| compound | symmetry | functional | atomic volume [Å^3/atom] | experimental value |
|---|---|---|---|---|
| Ra2MgF6 | I4/mmm | r2SCAN | 15.8 | - |
| TmB2C2 | #127 | r2SCAN | 9.8 | volume 9.86 Å³/atom (diffraction) |
| Ti(N3)Cl3 | #2 | r2SCAN+D4 | 20.4 | - |
| BaMg2Se2S | #36 | r2SCAN | 30.1 | - |
| Zn2SiO4 | #121 | HSE06 | 12.4 | Zn2SiO4 (R-3): volume 12.42 Å³/atom (diffraction) |
| HoPd2Ge2 (holmium palladium germanide) | #129 | PBEsol | 17.8 | HoPd2Ge2 (I4/mmm): volume 17.78 Å³/atom (diffraction) |
| KCl2F | #187 | HSE06 | 29.8 | - |
| malayaite (CaSnSiO5) | - | r2SCAN | 12.2 | volume 12.17 Å³/atom (diffraction) |